Simulation summary

compound & space group & system & expt. & functional & remark & calculated band gap [eV] \\
\hline
intermetallic MnCuGa & P-6m2 & (11-20) slab, 4.1 Å thick film & - & r2SCAN meta-GGA & - & 0.00 \\
intermetallic Mn₂Pd₃Ag₄Au₂ & C2/m & - & - & HSE06 hybrid DFT & - & 0.00 \\
intermetallic PtAu₃In₂ & C2/m & (100) slab, 19.0 Å thick film & - & HSE06 hybrid DFT & - & 0.00 \\
Hf₂CSe & R3m & - & - & DFT (PBEsol) & - & 0.00 \\
BeZnTe2 & I-42d & (110) surface, 10.3 Å film & - & DFT (PBEsol) & - & 1.66 \\
NiAgCu2 & I4/mmm & (100) surface, 9.3 Å film & - & HSE06 hybrid DFT & - & 0.00 \\
chalcopyrite MgSiP₂ & - & - & band gap 2.34 eV (chalcopyrite, UV-vis-NIR transmittance) & evGW0@r²SCAN & - & 2.19 \\
SbSeCl & R-3m & isolated sheet, 5L & - & TASK & - & 1.72 \\
intermetallic Y₃PdAg₂ & P4/mmm & (110) slab, 7.5 Å thick film & - & HSE06 hybrid DFT & - & 0.00 \\
intermetallic MoRu₂Al & - & (110)-oriented film, approximately 8 Å thick, with Pt on the outermost Ru sites & - & MVS & - & 0.00 \\
Ag7Al3 & P-1 & (100) surface, 7.8 Å film & - & HSE06 hybrid DFT & - & 0.00 \\
intermetallic YSc₃Ni₄ & R-3m & (10-10) slab, 6.4 Å thick film & - & r²SCAN+rVV10 & - & 0.00 \\
titanium silicide TiSi & Cmcm & (010) slab, 18.6 Å thick film & bulk TiSi (Pnma): band gap 0 eV (metallic, no gap) & HSE12s & - & 0.00 \\
ordered Si₀.₅Ge₀.₅ & Cm & (010) slab, 3.9 Å layer with hydrogen surface passivation & Si0.5Ge0.5 (alloy, amorphous): optical gap 1.45 eV (film, hydrogenated a-Si,Ge:H, about 50 at.% Ge, glow discharge, Tauc plot) & HSE06@PBE & - & 2.80 \\
WCo2Pt & I-4m2 & - & - & r²SCAN+rVV10 & - & 0.00 \\
intermetallic RhCu₄Al₅ & - & (110)-oriented film, ~9 Å slab cut parallel to {310} of the cubic parent structure, with Ni occupying the outermost Cu sites & - & HSEsol & - & 0.00 \\
ordered Mg₀.₂Cd₀.₈O & I4/mmm & - & - & HISS & - & 2.07 \\
ZnCd₄STe₄ & R3m & (11-20) slab, 8.9 Å thick film & - & HSE06 hybrid DFT & - & 2.24 \\
intermetallic BaCaPb & Pnma & (001) slab, 9.6 Å thick film & - & HSE06 hybrid DFT & - & 0.37 \\
Hg₄CdSSe₄ & Imm2 & (010) slab, 8.6 Å thick film & - & optB88-vdW & - & 0.89 \\
gallium aluminum antimonide Ga₂AlSb₃ & Cmc2₁ & (100) slab, 13.0 Å thick film & - & HSEsol & - & 1.39 \\
MnFe2Al3 & - & (101) film, about 8 Å thick ({310} on the underlying cubic axes) & - & r2SCAN meta-GGA & doubtful & 0.00 \\
Ba4IrS6 & R-3c & - & - & HSE06 hybrid DFT & - & 0.00 \\
AgAl7 & R-3m & (11-20) surface, 5.7 Å film & - & HSE06 hybrid DFT & - & 0.00 \\